With r2SCAN+D4, we obtain for (S<sub>4</sub>)(AsF<sub>6</sub>)<sub>2</sub> (#2) a theoretical direct gap E<sub>g</sub>^dir of 2.57 eV.
With r2SCAN+rVV10, we obtain for La<sub>2</sub>SbI<sub>2</sub> (#164) an E<sub>form</sub> of -1.65 eV per atom.
Calculations on lithium aluminum telluride (LiAlTe<sub>2</sub>) (#156) with r2SCAN yield a magnetization M of 0.00 μB per atom.
Calculations on TaVRe<sub>2</sub> (#225) with r2SCAN yield a D<sub>calc</sub> of 16.66 g/cm3, a signed distance to the hull of all other phases (positive above) of 62 meV atom⁻¹, a cohesive energy of the solid of 7.34 eV per atom and a DOS at the Fermi level of 0.27 per eV per atom.
With r2SCAN, we obtain for TiCuAl (#194) an E<sub>form</sub> of -0.34 eV per atom.
Calculations on Sr<sub>2</sub>CaIr<sub>3</sub> (#194) with r2SCAN yield a theoretical band-gap energy of 0.00 eV.
With HSE06, we obtain for CsRbKAs₇ (P1, triclinic) a theoretical direct gap E<sub>g</sub>^dir of 2.35 eV.
Calculations on Ta₂OsIrSi₂ (P2₁/m, monoclinic) with PBE yield a mean atomic volume of 15.0 Å³/atom.
With r2SCAN, we obtain for ZrNb3 (Fm-3m) a mean atomic volume of 19.0 Å³/atom.
With PBE, we obtain for Ta<sub>4</sub>IrB<sub>4</sub> (#12) a D<sub>calc</sub> of 15.09 g/cm3, a signed distance to the hull of all other phases (positive above) of 40 meV atom⁻¹, a cohesive energy of the solid of 7.96 eV per atom and a DOS at the Fermi level of 0.32 per eV per atom.
With r2SCAN, we obtain for CuPd<sub>4</sub>O<sub>5</sub> (#6) a maximum on-site magnetic moment of 0.54 μ_B, a net magnetization of 0.00 T and a magnitude of the spin polarization at the Fermi level of 0.0 %.
Calculations on Ge2SeS (Pmn21) with r2SCAN+rVV10 yield a magnetization M of 0.00 μB per atom.
Calculations on CdAu<sub>2</sub>Se<sub>2</sub> (#21) with HSE06 yield a theoretical band-gap energy of 0.65 eV.
With PBE, we obtain for Sc<sub>3</sub>NiC<sub>4</sub> (#71) a rigidity modulus of 121.2 GPa and an elastic modulus (E) of 295 GPa.
With PBE, we obtain for UTc<sub>2</sub>Al (#225) an E<sub>form</sub> of -0.21 eV per atom.
Calculations on Fe4F13 (P-4m2) with r2SCAN+U yield a maximum on-site magnetic moment of 4.10 μ_B, a net magnetization of 0.00 T and an E(lowest non-FM order) − E(FM) of -84 meV per magnetic atom.
Calculations on Sr<sub>3</sub>Co<sub>2</sub>O<sub>6</sub> (#12) with r2SCAN+U yield a D<sub>calc</sub> of 5.29 g/cm3 and a signed distance to the hull of all other phases (positive above) of 19 meV atom⁻¹.
Calculations on D022 VPt3 (I4/mmm) with r2SCAN yield a magnetization M of 0.00 μB per atom. Experiment gives it a saturation moment per atom of 0.025 μB (4.2 K, high-field magnetization to 150 kOe).
With r2SCAN+D3, we obtain for SbAsO<sub>3</sub> (#14) a D<sub>calc</sub> of 4.76 g/cm3 and a signed distance to the hull of all other phases (positive above) of 40 meV atom⁻¹.
With PBE linear response, we obtain for RbPdCrF<sub>6</sub> (#38) (transition: Néel) a linear-response Curie–Weiss temperature Θ<sub>CW</sub> of -47 K, a magnon bandwidth from linear-response theory of 147 meV and a magnon velocity from linear response of 24.1 km/s.
Calculations on Mn<sub>3</sub>CrS<sub>4</sub> (#23) with r2SCAN+rVV10 yield a theoretical direct gap E<sub>g</sub>^dir of 0.38 eV.
With r2SCAN, we obtain for lithium aluminum disulfide (LiAlS<sub>2</sub>) (#33) a magnetization M of 0.00 μB per atom.
Calculations on Rb2AgInBr6 (R-3) with r2SCAN+rVV10 yield an E<sub>form</sub> of -1.31 eV per atom.
With r2SCAN+rVV10, we obtain for HSi<sub>2</sub>O<sub>3</sub>Cl (#143) a mean atomic volume of 17.8 Å³/atom.